Task: estimate the rigid-ion Morse (force field) result for SrCu2O2 (I41/amd) (remark: doubtful: it relaxed to a cell whose proportions differ from the given one's by over 8%).
Answer: cell volume per atom 13.7 Å^3/atom

Task: estimate the DFT-PBEsol result for GeSiSb2O (Cc).
Answer: cell volume per atom 23.7 Å^3/atom

Task: estimate the PET-OMat-S (machine-learned potential) result for FeB (Cmcm).
Answer: cell volume per atom 8.0 Å^3/atom
In experiments on FeB (Pnma), the volume is 8.23 Å³/atom (300 K, diffraction).

Task: estimate the revPBE result for TlSe-type InTe (pressure: 2 GPa).
Answer: cell volume per atom 32.6 Å^3/atom
As measured, InTe (Fm-3m) at ambient pressure has a volume of 29.22 Å³/atom (diffraction).

Q: What does DFT-PBE give for PdNiGeSi (Pmm2) (pressure: 1.5 GPa)?
A: The cell volume per atom is 13.9 Å^3/atom.

Task: estimate the MACE-MPA-0 (machine-learned potential) result for Mo2RhPt (Pmm2) (-0.8% (100) biaxial strain).
Answer: cell volume per atom 14.9 Å^3/atom

Task: estimate the DFT-PBEsol result for wurtzite SiGe (P63mc) (-2.4% (11-20) biaxial strain).
Answer: cell volume per atom 20.7 Å^3/atom

Task: estimate the SevenNet-0 (machine-learned potential) result for CdZnSn2O6 (R3) (-1% (0001) biaxial strain).
Answer: cell volume per atom 12.6 Å^3/atom

Q: What does DFT-PBE give for InAg7O4 (C2/m)?
A: The cell volume per atom is 19.3 Å^3/atom.

Q: What does DFT-PBEsol give for AlSn (P3m1)?
A: The cell volume per atom is 21.9 Å^3/atom.

Task: estimate the rev-vdW-DF2 result for Ge2As2Te5 (P-3m1) (+0.8% (0001) biaxial strain).
Answer: cell volume per atom 27.8 Å^3/atom

Q: What does DFT (LDA) give for MgZnSSe (R3m)?
A: The cell volume per atom is 17.6 Å^3/atom.

Task: estimate the DFT-PBEsol result for YSc2Ga2N5 (Immm).
Answer: cell volume per atom 11.3 Å^3/atom

Task: estimate the MACE-MPA-0 (machine-learned potential) result for Na2Cu2TeO6 (C2/m) (+1% uniaxial strain along [001]).
Answer: cell volume per atom 13.2 Å^3/atom
In experiments on unstrained Na2Cu2TeO6 (C2/m), the volume is 12.23 Å³/atom (200 K, diffraction).

Q: What does SevenNet-l3i5 (machine-learned potential) give for Fe5Co3 (Im-3m) (+1.6% (001) biaxial strain)?
A: The cell volume per atom is 10.9 Å^3/atom.

Task: estimate the DFT-PBEsol result for YAgGe (P-62m) (-3% [11-20] uniaxial strain).
Answer: cell volume per atom 19.7 Å^3/atom

Task: estimate the DFT-PBEsol result for MnFePd3Ni3 (Amm2) (+3% (001) biaxial strain).
Answer: cell volume per atom 12.8 Å^3/atom

Task: estimate the DFT-PBEsol result for TiGeSi (F222) (+0.5% (001) biaxial strain).
Answer: cell volume per atom 14.8 Å^3/atom

Q: What does PBE+D3(BJ) give for Ga4TeSe2S (R3m) (+3% (0001) biaxial strain)?
A: The cell volume per atom is 25.9 Å^3/atom.

Q: What does DFT-PBEsol give for Al4HfTiC5 (R3m)?
A: The cell volume per atom is 11.3 Å^3/atom.

Q: What does MACE-MPA-0 (machine-learned potential) give for rhombohedral AgBiSe2 (+3% [0001] uniaxial strain)?
A: The cell volume per atom is 25.6 Å^3/atom.
In the lab, unstrained AgBiSe2 (R-3m) shows a volume of 24.77 Å³/atom (diffraction).

Q: What does DFT-PBE give for InAl2Sb3 (P1) (+3% [001] uniaxial strain) (remark: doubtful: it relaxed to a cell whose proportions differ from the given one's by over 8%)?
A: The cell volume per atom is 32.6 Å^3/atom.

Q: What does MACE-MPA-0 (machine-learned potential) give for GeSnO4 (P63mc)?
A: The cell volume per atom is 25.5 Å^3/atom.

Q: What does DFT-PBEsol give for Si2GeSn (R3m)?
A: The cell volume per atom is 24.0 Å^3/atom.